First-principles data

Task: estimate the PBEsol result for CoPd2Zn in P4mm (+1.5% biaxial strain in the (001) plane, other dimensions held).
Answer: mean NN distance 2.574 angstrom, shortest Pd–neighbor distance in the first coordination shell 2.557 angstrom and longest Pd–neighbour distance in the first coordination sphere 2.816 angstrom

Q: What does r²SCAN+D3(BJ) give for InGaS3 in Cmc21 (+2.4% biaxial strain in the (010) plane)?
A: The unit cell dimension a is 3.853 angstrom, the unit-cell edge length b is 18.85 angstrom, the unit-cell parameter c is 6.301 angstrom, the D_calc is 4.074 g/cm3, the mean NN distance is 2.347 angstrom and the shortest S–neighbor distance in the first coordination shell is 2.253 angstrom.
Experiment gives InGaS3 (Cmc21) a = 3.811, b = 19.06, c = 6.194 Å (on the paper's own axes).

Task: estimate the B3LYP result for inverse spinel TiMg2O4 in #74 ((001)-plane biaxial strain: -1.5%).
Answer: theoretical band gap Eg 4.5 eV

Q: What does r2SCAN give for Mo2NbO6 in #136 ((100)-plane biaxial strain: +1.5%)?
A: The mean density of states in a window of roughly ±0.4 eV centred on EF is 0.338 states/eV per atom, the strain-induced change in total energy is 4.433 meV per atom and the average in-plane stress (σxx + σyy)/2 (tensile > 0) is 4.281 GPa.

Task: estimate the r²SCAN+D3(BJ) result for A7 P in R-3m (-2% biaxial strain in the (0001) plane).
Answer: cell volume per atom 15 Å3/atom
In the lab, unstrained P (Cmce) shows a volume of 19.03 Å³/atom (293 K, diffraction).

Q: What does HSE06 give for SnMnLi2Se4 in #82 ((110)-plane biaxial strain: +1.5%)?
A: The theoretical band gap Eg is 2.5 eV.
Experiment gives unstrained SnMnLi2Se4 (orthorhombic) a band gap of 2.03 eV.

Q: What does TPSS give for CoFeVTi in #216?
A: The net spin moment is 0.5 μB/atom.

Task: estimate the PET-MAD-S 1.6 (machine-learned potential) result for Zn3SSeTe in #44 (uniaxial strain ε = -3% along [010]).
Answer: cell volume per atom 23 Å3/atom

Q: What does r2SCAN give for CuFr2Br5 in #123?
A: The D_calc is 4.890 g/cm3, the mean NN distance is 2.801 angstrom, the unit cell dimension a is 7.436 angstrom, the unit-cell parameter c is 5.582 angstrom and the d_avg (Br site to first-shell neighbours) is 2.554 angstrom.

Task: estimate the r2SCAN result for CdMgO2 in #129.
Answer: average electron effective mass 0.27 mₑ

Task: estimate the PBEsol result for RuCa3O6 in #12.
Answer: cell volume per atom 13 Å3/atom

Q: What does PET-OMat-S (machine-learned potential) give for Cu6SnGe in P4/mmm?
A: The cell volume per atom is 14 Å3/atom.

Task: estimate the r2SCAN result for Hg5CdS5Se in #156.
Answer: C44 12.20 GPa, Hill-averaged Poisson ratio 0.382, polycrystalline longitudinal elastic wave velocity vl 3.285 km/s, polycrystalline transverse sound velocity 1.437 km/s and Debye temperature derived from elastic moduli 161.7 K

Task: estimate the PBEsol+D3(BJ) result for Mg2SeS in #115 (uniaxial strain ε = -3% along [100]).
Answer: average electron effective mass 0.24 mₑ

Task: estimate the MS0 result for Cu2ZnSnSTe3 in Cm.
Answer: mean density of states in a window of roughly ±0.2 eV centred on EF 0.058 states/eV per atom

Task: estimate the WC result for Al2CuRh in #123.
Answer: Debye temperature derived from elastic moduli 457.6 K